DFT results

DFT-LDA run on gamma-gallium monoselenide [R3m], -2% biaxial strain parallel to (0001) finished: calculated smallest direct gap = 1.308 eV; vs measured: unstrained GaSe (R3m): band gap 2.0 eV
HSE run on PbSi7C8 [P3m1], at 5 GPa (remark: doubtful: the step to a band edge, which was taken from another method's bands, may not hold here) finished: calculated smallest direct gap = 1.677 eV
GGA-PBEsol run on rhombohedral AlInO3 [R32], -0.8% biaxial strain parallel to (11-20) (remark: doubtful) finished: hole mass (harmonic mean over directions) = 1.259 m_e
GGA-PBEsol run on tetragonal Al2GaYN4 [P-42m], at the lattice parameters of ScGaAl2N4 finished: shear modulus (Hill average) = 50.03 GPa, Young's modulus (Hill average) = 139.2 GPa, elastic constant C11 = 257.4 GPa, elastic constant C12 = 186.1 GPa, elastic constant C13 = 192.5 GPa
GGA-PBEsol run on SnTiF8, nanosheet, isotropic in-plane strain of -1% finished: calculated band gap = 3.84 eV
HSE06@PBE run on orthorhombic AuLiO [Fddd] finished: calculated band gap = 1.37 eV
PBE+U run on Zn6WO8 [Fm-3m] finished: bulk modulus = 115 GPa
DFT-LDA run on RbGaSiO4 [P63] (remark: doubtful: it includes the strain energy of another functional's geometry) finished: formation energy = -2.55 eV per atom
GGA-PBE run on WMo2Ni2 [C2/m], +1% uniaxial strain along [100] finished: volume = 14.0 Å³ per atom
GGA-PBEsol run on rhombohedral ordered Zr0.5Ti0.5N [R-3m] finished: density of states within about 0.2 eV of the Fermi level = 0.404 states/eV per atom
PET-OMat-S (machine-learned potential) run on trigonal Ga3NAs2 [P3m1] finished: bulk modulus = 72 GPa
PET-OMat-S (machine-learned potential) run on trigonal Zn6SSe4Te [P3m1] finished: lowest optical phonon at the zone centre (negative if imaginary) = 30.19 cm⁻¹
PET-OMat-S (machine-learned potential) run on FeVAs2 [P-3m1] finished: bulk modulus = 127 GPa
r2SCAN+D3(BJ) run on trigonal PbSi5C6 [P3m1] (remark: doubtful: it includes the strain energy of another functional's geometry) finished: formation energy = 0.08 eV per atom
GGA-PBE run on rhombohedral NbTaCN [R3m], -1% biaxial strain parallel to (10-10) finished: density of states within about 0.2 eV of the Fermi level = 0.294 states/eV per atom, mean Fermi velocity = 7.788 10⁵ m/s, energy relative to the unstrained cell = 4.185 meV/atom, mean in-plane stress, positive in tension = -6.061 GPa
GGA-PBE run on hexagonal AlWNb [P-6m2] finished: density of states at the Fermi level = 0.678 states/eV per atom, mean Fermi velocity = 4.387 10⁵ m/s
PET-OMAD-S (machine-learned potential) run on orthorhombic ditantalum pentoxide (Ta2O5) [Cmmm], +3% strain applied along the [100] axis finished: volume = 14.0 Å³ per atom; vs measured: unstrained Ta2O5 (Pmmm): volume 12.73 Å³/atom (diffraction)
r²SCAN run on hexagonal SrKCO3F [P-6m2] (remark: without LO-TO splitting) finished: highest zone-center phonon = 1442 cm⁻¹
GGA-PBE run on spinel ferrous chromite, +2% biaxial strain parallel to (001) (remark: doubtful) finished: density of states within about 0.4 eV of the Fermi level = 0.428 states/eV per atom, spin polarisation near the Fermi level = 94.32 %
PW91 run on ZrHf3Si4 [Pmm2], on the lattice of ZrTi3Si4 finished: density of states within about 0.2 eV of the Fermi level = 0.423 states/eV per atom
vdW-DF-cx run on MgCu2-type lanthanum dialuminide finished: bulk modulus = 71 GPa; vs measured: bulk modulus 69 GPa
rev-vdW-DF2 run on WTiSe2Te2 [P-6m2], +1% biaxial strain in the (0001) plane finished: lattice constant a = 3.556 Å, lattice constant c = 13.12 Å, density = 7.453 g/cm³, mean distance to the nearest neighbour = 2.670 Å, shortest distance from Ti to its first shell of neighbours = 2.595 Å, longest distance from Ti to its first shell of neighbours = 2.595 Å
GGA-PBE run on trigonal ordered ZnSe0.5Te0.5 [P3m1], +3% strain along [0001], no Poisson relaxation finished: lowest optical phonon at the zone centre (negative if imaginary) = 48.07 cm⁻¹
r²SCAN run on Ca2HgH6 [I4/mmm] finished: volume = 11.4 Å³ per atom
CHGNet 0.3.0 (machine-learned potential) run on spinel Ni2ZnO4, -2% biaxial strain parallel to (111) finished: energy relative to the unstrained cell = 3.749 meV/atom, mean in-plane stress, positive in tension = -3.437 GPa
GGA-PBE run on monoclinic NiPdPt2Si4 [Pm], +1% strain applied along the [001] axis finished: density of states within about 0.2 eV of the Fermi level = 0.317 states/eV per atom, energy relative to the unstrained cell = 0.731 meV/atom, uniaxial stress, positive in tension = 1.440 GPa
GGA-PBEsol run on rhombohedral ordered In1.5Ga0.5O3 [R3], +1.5% biaxial (0001) strain at constant perpendicular cell length finished: electron effective mass = 0.15 electron masses
PET-OMat-S (machine-learned potential) run on bct indium metal (remark: doubtful: it relaxed to a cell whose proportions differ from the given one's by over 8%) finished: volume = 27.7 Å³ per atom; vs measured: volume 26.02 Å³/atom (diffraction)
r²SCAN run on SnHg3Se3Te [Pm] (remark: doubtful: the gap is so narrow that the bands may be crossed or inverted) finished: calculated smallest direct gap = 0.675 eV
PET-MAD-S 1.6 (machine-learned potential) run on Nb5N6 [P63/mcm] finished: volume = 11.1 Å³ per atom; vs measured: volume 11.02 Å³/atom (diffraction)
SCAN run on rhombohedral ordered GaTe0.5Se0.5 [R3m] finished: calculated band gap = 0.57 eV; vs measured: GaTe0.5Se0.5 (alloy, monoclinic, C2/m): band gap 1.8 eV (nanostructure, photoluminescence)
DFT-LDA run on Fe5Co2PtNi2 [P4mm] finished: density of states within about 0.2 eV of the Fermi level = 1.025 states/eV per atom, spin polarisation near the Fermi level = -68.44 %, largest spin moment on one atom = 2.803 μB